Computed values

We ran PBEsol on CdSeO4 (space group Pmn21) (on the lattice of CdSO4) and found that its min. optical phonon freq. at Γ (imag. as negative) is 62.52 cm-1, its orientationally averaged electronic relative permittivity ε_r,∞ is 3.866 and its long-wavelength refractive index n_∞ averaged over polarisation directions is 1.966.
When Na3SbF6 (space group R3, No. 146) is calculated with SevenNet-l3i5 (machine-learned potential), the C44 is 15.07 GPa, the Voigt-Reuss-Hill Poisson ratio ν_VRH is 0.306, the longitudinal sound velocity v_l (polycrystalline) is 3.902 km/s, the polycrystalline shear wave velocity is 2.061 km/s and the Debye characteristic temperature from elastic data is 275.9 K.
When K2AgCl (space group Cmcm) is calculated with PBEsol, the min. optical phonon freq. at Γ (imag. as negative) is 31.86 cm-1.
When Mg4MnCd3S4Te4 (space group Cm, No. 8) (ε_[010] = +1.5%, uniaxial) is calculated with r²SCAN, the mean atomic volume is 28 Å³ per atom.
We ran PBEsol on dinickel boride (space group P6_3/mmc, No. 194) and found that its C33 is 399.1 GPa, its C44 is 88.40 GPa, its Voigt-Reuss-Hill Poisson ratio ν_VRH is 0.369, its longitudinal sound velocity v_l (polycrystalline) is 6.318 km/s, its polycrystalline shear wave velocity is 2.879 km/s and its Debye characteristic temperature from elastic data is 465.1 K.
We ran PBEsol on Sn2Si5C (space group I-4, No. 82) (under biaxial strain of +3.6% in the (001) plane) and found that its E(ε) − E(0) is 19.58 meV/atom and its mean in-plane stress σ_∥ (positive = tensile) is 4.056 GPa.
We ran optB88-vdW on Mn4FePtNi4 (space group P4mm, No. 99) (under biaxial strain of +1.6% in the (001) plane) and found that its magnetization M is 1.9 μB/atom.
When CH3N3O2Se (space group P-1) (-0.8% biaxial strain in the (010) plane) is calculated with HSE06+BSE, the lowest direct exciton binding energy is 3.269 eV and the lowest dipole-allowed exciton energy is 3.100 eV.
We ran LC-ωPBE on BaCaHgP2 (space group P1, No. 1) (P1 ordered phase, 64% dissimilar pairs) (remark: doubtful: it includes the strain energy of another functional's geometry) and found that its energy relative to the ordered Cmc21 structure is 89.48 meV/atom.
We ran r²SCAN on Nb5Pt (space group C2/m, No. 12) and found that its formation energy per atom is -0.3 eV/atom.
Measurements on SrZrO3 (Pnma) find a volume of 13.79 Å³/atom (diffraction). We ran rigid-ion Morse (force field) on tetragonal strontium zirconium trioxide and found that its mean atomic volume is 14 Å³ per atom.
When Ag3In2Sn3 (space group R-3m) is calculated with HISS (remark: doubtful: it relaxed to a cell whose proportions differ from the given one's by over 8%), the calculated electronic band gap is 0.0 eV.